Calculated properties

At the GGA-PBEsol level, InGa3P2As2 (Pmm2) (-0.5% biaxial strain in the (001) plane) shows a lattice parameter a of 3.966 Å, a cell parameter along the b axis of 3.978 Å, a cell length c of 11.41 Å, a mass density of 4.943 g/cm3, a mean NN distance of 2.419 Å and a smallest first-neighbour distance of arsenic of 2.436 Å.

At the GGA-PBE level, TmYAg2 (#225) shows a lattice parameter a of 7.294 Å, a mass density of 8.106 g/cm3, a mean NN distance of 3.158 Å, a smallest first-neighbour distance of yttrium of 3.158 Å and a longest Y bond length in the first coordination shell of 3.158 Å.

At the r²SCAN level, PbSi5Ge4C2 (#8) (+1.5% biaxial strain in the (001) plane) shows a lattice parameter a of 16.67 Å, a cell parameter along the b axis of 3.790 Å, a cell length c of 7.445 Å, a mass density of 4.796 g/cm3, a mean NN distance of 2.152 Å and a smallest first-neighbour distance of lead of 2.402 Å.

At the GGA-PBEsol level, ThFe4Al8 (I4/mmm) (+1.5% uniaxial strain along [110]) shows a lattice parameter a of 8.756 Å, a cell length c of 4.979 Å, a mass density of 5.841 g/cm3, a mean NN distance of 2.585 Å, a smallest first-neighbour distance of iron of 2.489 Å and a longest Fe bond length in the first coordination shell of 2.673 Å.

According to GGA-PBEsol, GeHf3C3Sn (#156) (at 6 GPa) has a lattice parameter a of 3.807 Å, a cell length c of 10.70 Å, a mass density of 9.434 g/cm3 and a mean NN distance of 2.224 Å.

According to PBE+D3(BJ), Sc2CuS3Se (#187) (+0.75% uniaxial strain along [11-20]) has a lattice parameter a of 3.744 Å, a cell length c of 12.01 Å, a mass density of 3.722 g/cm3, a mean NN distance of 2.431 Å, a smallest first-neighbour distance of sulfur of 2.168 Å and a longest S bond length in the first coordination shell of 2.472 Å.

According to PBE+D3(BJ), orthorhombic arsenic (+3% uniaxial strain along [001]) has a lattice parameter a of 3.709 Å, a cell parameter along the b axis of 10.81 Å, a cell length c of 4.408 Å, a mass density of 5.632 g/cm3, a mean NN distance of 2.491 Å and a smallest first-neighbour distance of arsenic of 2.491 Å. As measured, As (orthorhombic black-phosphorus type, Cmce) has a = 3.64, b = 11.09, c = 4.46 Å (X-ray diffraction, on the paper's own axes). As measured, unstrained As (arsenolamprite, Cmce) has a density of 5.577 g/cm³ (X-ray density).

At the GGA-PBEsol level, MnVAs2Br2 (#6) shows a lattice parameter a of 5.761 Å, a cell parameter along the b axis of 3.449 Å, a cell length c of 6.078 Å, a mass density of 5.713 g/cm3, a mean NN distance of 2.438 Å and a lattice angle β of the conventional cell of 90.39 deg.

At the GGA-PBE level, Nb2O5 (diniobium pentoxide) (#65) (+1.2% uniaxial strain along [100]) shows a lattice parameter a of 3.897 Å, a cell parameter along the b axis of 13.09 Å, a cell length c of 3.879 Å, a mass density of 4.460 g/cm3, a mean NN distance of 1.947 Å and a smallest first-neighbour distance of niobium of 1.911 Å. In the lab, unstrained Nb2O5 (phase not stated) shows a density of 4.47 g/cm³.

At the PBE+D3(BJ) level, NbMo3S7Se (P3m1) (+1% biaxial strain in the (0001) plane) shows a lattice parameter a of 3.234 Å, a cell length c of 24.05 Å, a mass density of 5.214 g/cm3, a mean NN distance of 2.434 Å, a smallest first-neighbour distance of niobium of 2.450 Å and a longest Nb bond length in the first coordination shell of 2.451 Å.

At the GGA-PBEsol level, PbBr2 (plumbous bromide) (#136) (-0.5% biaxial strain in the (001) plane) shows a lattice parameter a of 7.015 Å, a cell length c of 4.545 Å, a mass density of 5.450 g/cm3, a mean NN distance of 2.992 Å, a smallest first-neighbour distance of bromine of 2.992 Å and a longest Br bond length in the first coordination shell of 3.006 Å. Measurements on unstrained PbBr2 (Pnma) find a density of 6.66 g/cm³ (given as specific gravity).

At the GGA-PBEsol level, Zn4Se2STe (Pm) (-0.75% biaxial strain in the (010) plane) shows a lattice parameter a of 6.886 Å, a cell parameter along the b axis of 4.038 Å, a cell length c of 6.890 Å, a mass density of 5.319 g/cm3, a mean NN distance of 2.399 Å and a smallest first-neighbour distance of sulfur of 2.317 Å.

According to GGA-PBEsol, ZrVN2 (#123) (+1.5% uniaxial strain along [110]) has a lattice parameter a of 3.102 Å, a cell length c of 4.354 Å, a mass density of 6.748 g/cm3, a mean NN distance of 2.174 Å, a smallest first-neighbour distance of vanadium of 2.174 Å and a longest V bond length in the first coordination shell of 2.213 Å.

At the GGA-PBEsol level, Ti7C3N4 (#107) (+3% biaxial strain in the (001) plane) shows a lattice parameter a of 3.089 Å, a cell length c of 29.37 Å, a mass density of 5.063 g/cm3, a mean NN distance of 2.088 Å, a smallest first-neighbour distance of titanium of 2.071 Å and a longest Ti bond length in the first coordination shell of 2.184 Å.

According to GGA-PBE, ordered Ga0.5Al0.5N (#156) (+1.5% biaxial strain in the (0001) plane) has a lattice parameter a of 3.220 Å, a cell length c of 5.110 Å, a mass density of 4.512 g/cm3, a mean NN distance of 1.934 Å, a smallest first-neighbour distance of aluminum of 1.913 Å and a longest Al bond length in the first coordination shell of 1.941 Å.

At the GGA-PBE level, MgSnSTe (#123) (at 2 GPa) shows a lattice parameter a of 4.087 Å, a cell length c of 6.015 Å, a mass density of 5.003 g/cm3, a mean NN distance of 2.890 Å, a smallest first-neighbour distance of magnesium of 2.890 Å and a longest Mg bond length in the first coordination shell of 3.007 Å.

At the GGA-PBE level, Sr2PbSnO6 (#12) shows a lattice parameter a of 10.19 Å, a cell parameter along the b axis of 5.893 Å, a cell length c of 5.941 Å, a mass density of 6.805 g/cm3, a mean NN distance of 2.185 Å and a lattice angle β of the conventional cell of 125.2 deg.

According to PBE+U, Ni3As4O6F6 (#217) has a lattice parameter a of 8.043 Å.

At the GGA-PBEsol level, NbRu2Al (Fm-3m) shows a lattice parameter a of 6.122 Å, a mass density of 9.322 g/cm3 and a mean NN distance of 2.651 Å. Measurements on it find a = 6.15 Å (295 K, powder X-ray diffraction).

According to GGA-PBEsol, Rb2PbCdCl6 (#123) (at 1.5 GPa) has a lattice parameter a of 5.366 Å, a cell length c of 10.49 Å, a mass density of 3.866 g/cm3, a mean NN distance of 2.801 Å, a smallest first-neighbour distance of chlorine of 2.470 Å and a longest Cl bond length in the first coordination shell of 2.683 Å.

At the DFT-LDA level, ordered Hf0.5Ti0.5O2 (#119) (+1% biaxial strain in the (110) plane) shows a lattice parameter a of 3.850 Å, a cell length c of 10.06 Å, a mass density of 6.465 g/cm3, a mean NN distance of 1.968 Å, a smallest first-neighbour distance of titanium of 1.961 Å and a longest Ti bond length in the first coordination shell of 1.962 Å. When unstrained Hf0.5Ti0.5O2 (Pbcn) is measured, the density is 7.21 g/cm³.

At the GGA-PBEsol level, NbPtS4 (#10) (at 6 GPa) shows a lattice parameter a of 5.125 Å, a cell parameter along the b axis of 3.429 Å, a cell length c of 5.778 Å, a mass density of 6.809 g/cm3, a mean NN distance of 2.402 Å and an average nearest-neighbor distance at the 6-coordinate Nb site of 2.444 Å.

According to GGA-PBEsol, cubic barium zirconium oxide (#221) has a lattice parameter a of 4.183 Å, a mass density of 6.276 g/cm3, a mean NN distance of 2.265 Å, a smallest first-neighbour distance of barium of 2.958 Å and a longest Ba bond length in the first coordination shell of 2.958 Å. In experiments on BaZrO3 (Pm-3m), a = 4.19 Å and the density is 6.26 g/cm³ (pycnometry).

According to GGA-PBE, KAgH2O2 (#38) (at 6 GPa) has a lattice parameter a of 3.458 Å, a cell parameter along the b axis of 3.523 Å, a cell length c of 11.62 Å, a mass density of 4.248 g/cm3 and a mean NN distance of 1.474 Å.

At the GGA-PBEsol level, rhombohedral lithium metaniobate (#161) (at 3 GPa) shows a lattice parameter a of 5.088 Å, a cell length c of 13.73 Å, a mass density of 4.783 g/cm3, a mean NN distance of 1.908 Å, a smallest first-neighbour distance of lithium of 2.012 Å and a longest Li bond length in the first coordination shell of 2.219 Å. As measured, LiNbO3 (R3c) at ambient pressure has a = 5.148, c = 13.863 Å (single crystal, congruent composition) and a density of 4.64 g/cm³ (298 K).

According to GGA-PBEsol, MnCo3Ni (#160) (at 2 GPa) has a lattice parameter a of 2.429 Å, a cell length c of 29.90 Å, a mass density of 9.467 g/cm3, a mean NN distance of 2.404 Å, a smallest first-neighbour distance of cobalt of 2.387 Å and a longest Co bond length in the first coordination shell of 2.470 Å.

At the GGA-PBEsol level, MgScGaO4 (#160) shows a lattice parameter a of 3.299 Å, a cell length c of 25.05 Å, a mass density of 4.283 g/cm3, a mean NN distance of 1.971 Å, a smallest first-neighbour distance of gallium of 1.906 Å and a longest Ga bond length in the first coordination shell of 1.969 Å.

At the GGA-PBEsol level, Co5Ni2SiGe3 (P-6m2) (at 9 GPa) shows a lattice parameter a of 3.837 Å, a cell length c of 9.603 Å, a mass density of 8.925 g/cm3, a mean NN distance of 2.274 Å, a smallest first-neighbour distance of silicon of 2.215 Å and a longest Si bond length in the first coordination shell of 2.509 Å.

According to r²SCAN, a two-dimensional crystal of ordered MoTe1.5S0.5 has a lattice parameter a of 3.460 Å, a cell parameter along the b axis of 5.981 Å, a mean NN distance of 2.566 Å, a z_max − z_min of the atomic positions of 3.727 Å, a smallest first-neighbour distance of sulfur of 2.405 Å and a longest S bond length in the first coordination shell of 2.432 Å.

At the r²SCAN level, MgCd5S6 (#157) (+1% uniaxial strain along [0001]) shows a lattice parameter a of 7.147 Å, a cell length c of 6.793 Å, a mass density of 4.303 g/cm3, a mean NN distance of 2.507 Å, a smallest first-neighbour distance of magnesium of 2.451 Å and a longest Mg bond length in the first coordination shell of 2.454 Å.

At the GGA-PBEsol level, HfNb3WC5 (R3m) (+1% biaxial strain in the (0001) plane) shows a lattice parameter a of 3.185 Å, a cell length c of 38.25 Å, a mass density of 10.40 g/cm3, a mean NN distance of 2.222 Å, a smallest first-neighbour distance of carbon of 2.171 Å and a longest C bond length in the first coordination shell of 2.287 Å.

According to PBE+D3(BJ), ordered Sb2Se1.5Te1.5 (#31) (-1% biaxial strain in the (010) plane) has a lattice parameter a of 4.073 Å, a cell parameter along the b axis of 12.23 Å, a cell length c of 11.46 Å, a mass density of 6.436 g/cm3, a mean NN distance of 2.787 Å and a smallest first-neighbour distance of antimony of 2.649 Å.